DFT results

Calculations on K4P3Br3 [Cm] with HSE06@PBE yield a calculated smallest direct gap of 2.668 eV.
With revPBE, we obtain for α-NaAlO2 (uniaxial [1-100] strain of +1%) a calculated smallest direct gap of 4.853 eV.
Calculations on ordered W0.75Mo0.25O3 [I4mm] (under biaxial strain of -2.4% in the (001) plane) with PW91 yield a calculated smallest direct gap of 0.253 eV.
Calculations on Hf3Zr2S3Se7 [P3m1] (under biaxial strain of -0.75% in the (0001) plane) with r2SCAN+D3(BJ)-ATM yield a calculated smallest direct gap of 1.285 eV.
Calculations on LuNbP2I2 [Pm] (under biaxial strain of +3% in the (100) plane) with HSE06@PBE yield a calculated smallest direct gap of 1.909 eV.
Calculations on TeSe5 [C2] with r2SCAN yield a calculated smallest direct gap of 1.152 eV.
With HSEsol, we obtain for yavapaiite-type BaGeP2O8 a calculated smallest direct gap of 6.475 eV.
Calculations on CdZn5S4Se2 [P3m1] (+1.6% uniaxial strain along [1-100], other dimensions held) with HSE06@PBE yield a calculated smallest direct gap of 2.194 eV.
Calculations on AgInAsCl [I212121] (+2% biaxial strain in the (001) plane, other dimensions held) with r2SCAN+D3(BJ) yield a calculated smallest direct gap of 0.737 eV.
With PBE0, we obtain for NaNbO3 [R3m] (under biaxial strain of +2.4% in the (0001) plane, other dimensions fixed) a calculated smallest direct gap of 5.756 eV. In experiments on unstrained NaNbO3 (Pbcm), the smallest direct gap is 4.45 eV (295 K, spectroscopic ellipsometry).
Calculations on wurtzite GaAs [P63mc] (-1.5% uniaxial strain along [11-20]) with GW (G₀W₀@PBE) yield a calculated smallest direct gap of 1.349 eV. In the lab, unstrained GaAs (F-43m) shows a band gap of 1.42 eV (300 K, bulk).
Calculations on Al8P3As2Sb3 [P3m1] with r2SCAN yield a calculated smallest direct gap of 0.458 eV.
Calculations on ordered In0.5Ga0.5P [P3m1] (under biaxial strain of -4.5% in the (0001) plane) with PBE0 yield a calculated smallest direct gap of 2.252 eV. When unstrained In0.5Ga0.5P (alloy, F-43m) is measured, the band gap is 1.9 eV (295 K).
With optB86b-vdW, we obtain for YScAl2O6 [P21/c] a calculated smallest direct gap of 3.338 eV.
Calculations on tetragonal rutile SnO2 (uniaxial [001] strain of +1.5%) with LDA yield a calculated smallest direct gap of 0.764 eV. When SnO2 (P42/mnm) is measured, the band gap is 3.7 eV (n-type).
With HSE06, we obtain for YSc2InN4 [P2/m] (uniaxial [001] strain of +1%) a calculated smallest direct gap of 1.879 eV.
Calculations on ScGa3O6 [Cm] with HSEsol yield a calculated smallest direct gap of 4.202 eV.
Calculations on Ca5ZnO6 [Amm2] with HSE06 yield a calculated smallest direct gap of 3.896 eV.
Calculations on cubic AlAs with GW (G₀W₀@PBE) yield a calculated smallest direct gap of 2.709 eV. When it is measured, the smallest direct gap is 3.13 eV (Gamma-Gamma).
Calculations on Ge3SeTe2 [C2/m] (at 3 GPa) with r2SCAN (remark: doubtful: the gap is so narrow that the bands may be crossed or inverted) yield a calculated smallest direct gap of 0.032 eV.
Calculations on Sc5In2N7 [I4/mmm] (-2.25% biaxial strain in the (001) plane, other dimensions held) with r2SCAN yield a calculated smallest direct gap of 0.522 eV.
Calculations on ZnSiO3 [C2/m] with GW (G₀W₀@PBE) yield a calculated smallest direct gap of 5.151 eV.
With PBE+D3, we obtain for BiInO3 [Pnma] (under biaxial strain of +3% in the (001) plane, other dimensions fixed) a calculated smallest direct gap of 2.124 eV.
Calculations on Y2TiSiO7 [Cm] with HSEsol yield a calculated smallest direct gap of 6.240 eV.